FeB-type ThSi
functional: r2SCAN
compression modulus: 99 GPa

antiperovskite Tm3InN
functional: r2SCAN
E_form: -1.22 eV/atom

rhombohedral CaSnSe2 (10-11) surface (#166)
functional: r2SCAN
surface energy: 0.36 J/m^2

K2AsH (Cmcm)
functional: G₀W₀@r²SCAN (with r²SCAN's spin-orbit coupling added)
theoretical minimum direct band gap (G0W0+SOC): 2.65 eV
theoretical G0W0+SOC direct–fundamental gap difference: 0.00 eV

FeNi5Al2 (P4/mmm)
functional: r2SCAN
compression modulus: 193 GPa

hexagonal BaNbS3 (#194)
functional: r²SCAN+rVV10
net magnetic moment μ: 0.00 μ_B/atom

orthorhombic YSeI (#59)
functional: r²SCAN+rVV10
shear modulus of elasticity: 15 GPa
elastic modulus (E): 37 GPa

orthorhombic Rh6CuIn5 (#65)
functional: r2SCAN
shear modulus of elasticity: 75 GPa
elastic modulus (E): 196 GPa

ScV2O4 (I41/amd)
functional: r2SCAN
E_form: -2.95 eV/atom

cubic Sr2FeAlO6 (#225)
functional: r2SCAN
V/N: 10.7 Å³/atom

rhombohedral Hf6Al7 (0001) surface (#166)
functional: r2SCAN
adsorption energy of intact H2 (r²SCAN): -0.41 eV

triclinic (C6H13N2)(H2AsO4)·H2O (#2)
functional: G₀W₀@r²SCAN, before the exciton
theoretical QP gap Eg (G₀W₀, no e–h interaction): 7.44 eV

triclinic InSn2Ge4Te8 (#2)
functional: r²SCAN+rVV10
net magnetic moment μ: 0.00 μ_B/atom

GeSiTe3 (P-1)
functional: r²SCAN+D4
crystallographic density Dx: 4.56 g cm⁻³
decomposition energy (negative if stable): 57 meV/atom

tetragonal CaIrGe3 (#107)
functional: r2SCAN
V/N: 19.5 Å³/atom

akimotoite (MgSiO3) (R-3)
functional: r2SCAN
shear modulus of elasticity: 134 GPa
elastic modulus (E): 332 GPa
measured: shear modulus = 132 GPa (single crystal, Brillouin spectroscopy at room conditions); MgSiO3 (phase not stated): Young's modulus = 90 GPa (ceramic)

trigonal ErCu3Se3 (21-31) surface (#162)
functional: r2SCAN
surface energy: 0.47 J/m^2

orthorhombic GeSe2 (#43), neutral Ge vacancy, Ge-rich conditions
functional: r²SCAN+rVV10
defect formation energy: 1.64 eV

orthorhombic PbDy4Te3 (201) surface (#65)
functional: r2SCAN
remark: on (201), next to Dy
NH3 dissociated-state energy with the fragments next to each other (r2SCAN meta-GGA): -0.53 eV

Sc4SiTe3 (P2/c), (011) surface
functional: r2SCAN
surface energy: 0.70 J/m^2

orthorhombic Ba2InGaO5 (#74)
functional: HSE06 with spin-orbit coupling where it matters, over all directions
me*: 0.29 m₀

3R-NbS2 (R3m)
functional: optB86b-vdW
crystallographic density Dx: 4.50 g cm⁻³
decomposition energy (negative if stable): 10 meV/atom
DOS at the Fermi level: 0.93 per eV per atom
measured: density = 4.4 g/cm³ (rhombohedral, 298 K)

tetragonal Bi2O2Te (#139), face: (0 0 1)
functional: r²SCAN, with faces that a learned potential relaxed and DFT didn't
nanoparticle formation energy ΔEf at a size of 5 nm, using slab models relaxed only with a machine-learned interatomic potential: -0.862 eV/atom

tetragonal La2Rh2In (#127)
functional: r2SCAN
E_form: -0.78 eV/atom